First-principles data

Q: What does r2SCAN+rVV10 with independent particles and HSE06's gap, at long wavelengths give for monoclinic Sn$_2$Zn$_4$SeS$_3$Cl$_8$ (space group #6)?
A: The IPA birefringence Δn(0) in the static limit is 0.103 and the n(0) (IPA) is 2.11.

Q: What does r2SCAN with independent particles and HSE06's gap, at long wavelengths give for CuHgTeBr (space group Pmma)?
A: The IPA birefringence Δn(0) in the static limit is 0.352 and the n(0) (IPA) is 2.60.

Measurements on Ga2Se3 (F-43m) find a refractive index of 2.7 (Wemple-DiDomenico fit to the index from reflectance below the gap).
Task: estimate the r2SCAN with independent particles and HSE06's gap, at long wavelengths result for orthorhombic gallium(III) selenide.
Answer: IPA birefringence Δn(0) in the static limit 0.099 and n(0) (IPA) 2.68

Q: What does r2SCAN+U with independent particles and r2SCAN+U's gap, at long wavelengths give for monoclinic MoNbO$_4$ (space group #13)?
A: The IPA birefringence Δn(0) in the static limit is 0.080 and the n(0) (IPA) is 2.48.

When GeS (Pnma) is measured, the refractive index is 3.5 (single crystal, 298 K, zero-frequency limit, electronic part only).
Task: estimate the r2SCAN+D4 with independent particles and HSE06's gap, at long wavelengths result for α-germanium monosulfide.
Answer: IPA birefringence Δn(0) in the static limit 0.056 and n(0) (IPA) 3.16

Task: estimate the r2SCAN+U with independent particles and r2SCAN+U's gap, at long wavelengths result for triclinic CrFe$_2$MnO$_6$ (space group #1).
Answer: IPA birefringence Δn(0) in the static limit 0.114 and n(0) (IPA) 2.70

Q: What does r2SCAN+rVV10 with independent particles and HSE06's gap, at long wavelengths give for orthorhombic Ga$_4$Cd$_9$Te$_{11}$ (space group #25)?
A: The IPA birefringence Δn(0) in the static limit is 0.170 and the n(0) (IPA) is 2.99.

Q: What does r2SCAN+rVV10 with independent particles and HSE06's gap, at long wavelengths give for monoclinic SiTeSe (space group #12)?
A: The IPA birefringence Δn(0) in the static limit is 0.493 and the n(0) (IPA) is 2.54.

Q: What does an independent-particle absorption spectrum (r2SCAN, shifted to HSE06's gap) give for triclinic Mo$_6$ZrS$_8$ (space group #2)?
A: The IPA birefringence Δn(0) in the static limit is 0.291, the polarization anisotropy of the absorption onset is 0.14 eV, the n(0) (IPA) is 4.15, the independent-particle electronic dielectric constant is 17.20, the theoretical maximum solar cell efficiency for a film 100 nm thick is 22.1 % and the calculated offset of the absorption edge above E$_g$ is 0.15 eV.

Q: What does r2SCAN with independent particles and HSE06's gap, at long wavelengths give for orthorhombic NbYO$_3$ (space group #29)?
A: The IPA birefringence Δn(0) in the static limit is 0.667 and the n(0) (IPA) is 2.55.

Q: What does r2SCAN with independent particles and HSE06's gap, at long wavelengths give for hexagonal TiMgRb$_3$Br$_9$ (space group #182)?
A: The IPA birefringence Δn(0) in the static limit is 0.001 and the n(0) (IPA) is 1.90.

Experiment gives MgSe (Fm-3m) a refractive index of 2.48 (halite type, at 589 nm).
Task: estimate the r2SCAN with independent particles and G0W0's gap, at long wavelengths result for rock-salt magnesium selenide.
Answer: IPA birefringence Δn(0) in the static limit 0.000 and n(0) (IPA) 2.33

Task: estimate the r2SCAN+rVV10 with independent particles and HSE06's gap, at long wavelengths result for orthorhombic Dy$_9$S$_8$F$_{11}$ (space group #44).
Answer: IPA birefringence Δn(0) in the static limit 0.178 and n(0) (IPA) 2.27

Task: estimate the r2SCAN+rVV10 with independent particles and HSE06's gap, at long wavelengths result for orthorhombic SnLa$_2$S$_5$ (space group #55).
Answer: IPA birefringence Δn(0) in the static limit 0.155 and n(0) (IPA) 3.04

Task: estimate the an independent-particle absorption spectrum (r2SCAN+rVV10, shifted to HSE06's gap) result for orthorhombic CsB$_3$Se$_5$ (space group #19).
Answer: IPA birefringence Δn(0) in the static limit 0.227, polarization anisotropy of the absorption onset 0.08 eV, n(0) (IPA) 2.21, independent-particle electronic dielectric constant 4.87 and calculated offset of the absorption edge above E$_g$ 0.38 eV

Task: estimate the r2SCAN with independent particles and HSE06's gap, at long wavelengths result for orthorhombic Ga$_4$Se$_3$ (space group #58).
Answer: IPA birefringence Δn(0) in the static limit 0.324 and n(0) (IPA) 3.57